DFT results

Task: estimate the PBEsol result for WMo2N3 in Cmc21 (at 5 GPa).
Answer: volume 9.7 Å³/atom

Q: What does PBEsol give for cubic perovskite PbSnO3 (at 4 GPa)?
A: The volume is 13.3 Å³/atom.
Experimentally, PbSnO3 (Fd-3m) at ambient pressure has a volume of 15.39 Å³/atom (diffraction).

Task: estimate the PBEsol result for NbWCo6 in #187.
Answer: lattice constant a 5.064 Å, lattice constant c 4.062 Å, density 11.60 g/cm³ and mean distance to the nearest neighbour 2.451 Å

Task: estimate the PBEsol result for PtNiGe2 in #31.
Answer: computed band gap 0.00 eV

Q: What does GLLB-SC give for RbAgO in #139 (-1.5% biaxial strain in the (100) plane) (remark: doubtful)?
A: The hole mass (harmonic mean over directions) is 4.151 m_e.

Q: What does LDA give for Pt2SSe3 in #2?
A: The density of states within about 0.4 eV of the Fermi level is 0.237 states/eV per atom.

Q: What does PBE give for Hf2Ti3Mo3N8 in Pm (+1.5% uniaxial strain along [001])?
A: The lattice constant a is 6.071 Å, the lattice constant b is 3.038 Å, the lattice constant c is 9.184 Å, the density is 8.828 g/cm³, the mean distance to the nearest neighbour is 2.121 Å and the shortest distance from N to its first shell of neighbours is 2.086 Å.

Q: What does r2SCAN+SOC give for InGaSe3 in R32 (remark: doubtful)?
A: The density of states within about 0.2 eV of the Fermi level is 0.016 states/eV per atom.